DFT results

YPd₅Ga₂(100) (space group I4/mmm, No. 139)
functional: r²SCAN
surface energy: 1.41 J/m2

KNdGeS4 (space group P21)
functional: HSE
remark: 4f levels left out
calculated band gap: 3.41 eV

Sc₅S₃(001) (space group Pnma, No. 62)
functional: r²SCAN
remark: perhaps lowered by a distortion
surface energy: 0.99 J/m2

NaCaAsO₄ (space group Pnma, No. 62)
functional: r²SCAN
shear modulus: 36 GPa
Young's modulus: 92 GPa

Sc₅Ge₃ (space group P6₃/mcm, No. 193)
functional: GGA-PBEsol
density: 4.70 g/cm³
energy above competing phases: -122 meV/atom
states at Fermi level: 0.59 per eV per atom

TbTiO₃Cl (space group C2/m, No. 12)
functional: r²SCAN
density: 5.35 g/cm³
energy above competing phases: -24 meV/atom

Bi5Cu4S10 (space group C2/m)
functional: r²SCAN
formation energy: -0.36 eV/atom

ZnSiAsP (space group Cc, No. 9)
functional: HSE
calculated band gap: 1.83 eV

DyMnGe (space group Pnma)
functional: r²SCAN
density: 8.14 g/cm³
energy above competing phases: -13 meV/atom
states at Fermi level: 0.84 per eV per atom

RbCdBr₃(102) (space group Pnma, No. 62)
functional: r2SCAN+rVV10
surface energy: 0.27 J/m2

Lu3TaO7 (space group C2221)
functional: HSE
calculated band gap: 5.11 eV

Cs₂HfF₆ (space group P3̄m1, No. 164)
functional: r²SCAN
volume: 19.6 Å³/atom
experimental value: volume 19.65 Å³/atom (diffraction)

K₄CaBr₆ (space group R3̄c, No. 167)
functional: HSE
calculated least direct gap: 5.62 eV

InSb₃Se₆ (space group P2₁/m, No. 11)
functional: r2SCAN+rVV10
density: 5.75 g/cm³
energy above competing phases: 12 meV/atom
cohesive energy: 3.10 eV/atom

KGe₂N₃ (space group Cmc2₁, No. 36)
functional: r²SCAN
formation energy: -0.27 eV/atom

Cu₂CdSnTe₃Se (space group Cm, No. 8)
functional: r²SCAN
bulk modulus: 51 GPa

YAgIn2 (space group I4/mmm)
functional: r2SCAN+rVV10
elongation of the equilibrium shape: 1
flatness of the equilibrium shape: 1.07
share of the equilibrium shape on its main form of face: 37 %
mean surface energy of the equilibrium shape: 1.191 J/m²
formation energy of a 5 nm particle: -0.270 eV per atom
sphericity of the equilibrium shape: 0.97

La₅Os₂O₁₂ (space group C2/m, No. 12)
functional: r²SCAN
density: 7.30 g/cm³
energy above competing phases: 44 meV/atom
cohesive energy: 6.56 eV/atom

Ba₃PdAs₂(0001) (space group R3̄m, No. 166)
functional: r²SCAN
surface energy: 0.52 J/m2

Cu7Ge (space group P21/m), (001) surface
functional: r²SCAN
surface energy: 1.32 J/m2

OsIn₃₂As₇P₂₄ (space group P2, No. 3)
functional: HSE
calculated band gap: 1.34 eV

Rh₂VTe₂ (space group Pnma, No. 62)
functional: r2SCAN+rVV10
density: 8.42 g/cm³
energy above competing phases: 121 meV/atom
cohesive energy: 4.69 eV/atom
states at Fermi level: 0.56 per eV per atom

NbW(111) (space group Cmmm, No. 65)
functional: r²SCAN
surface energy: 2.85 J/m2

Li2Ti2Sb2O (space group I4/mmm)
functional: r²SCAN
formation energy: -1.30 eV/atom